C₃GeSn₄ (space group No. 156), external pressure of 2 GPa; rev-vdW-DF2; V/N: 18.6 Å^3/atom
PdZnP4 (space group Pc), -3% uniaxial strain along [001]; DFT-PBEsol; first-shell P bond distance (max.): 2.408 Å; average transverse strain: 0.793 %
K5TlV2O7 (space group Pc); PBE+U; formation energy from the elements: -2.03 eV per atom
Pb4MoWCr2O12 (space group I4/mmm); rSCAN (remark: not the ground state; doubtful); DOS within ~0.4 eV of EF: 0.165 states/eV per atom; spin polarization near the Fermi level: -78.48 %; maximum spin magnetic moment on a single atom: 2.715 μ_B
C₂MoNb (space group No. 123); PET-MAD-S 1.6 (machine-learned potential); elastic constant C44: 84.05 GPa; νH: 0.301; isotropic aggregate VP: 7.221 km s⁻¹; shear sound speed (polycrystalline): 3.855 km s⁻¹; Debye temperature from elastic constants: 579.0 K
Cu3SbSe4 (space group R3m); PET-MAD-S 1.6 (machine-learned potential); V/N: 22.6 Å^3/atom [expt.: Cu3SbSe4 (I-42m): volume = 22.59 Å³/atom (diffraction)]
N₂TaTi (space group No. 164); DFT-PBE; formation energy from the elements: -1.17 eV per atom
hexagonal NiSe (space group P63/mmc); DFT (LDA); DOS within ~0.2 eV of EF: 0.654 states/eV per atom; mean Fermi velocity ⟨vF⟩: 4.098 10⁵ m/s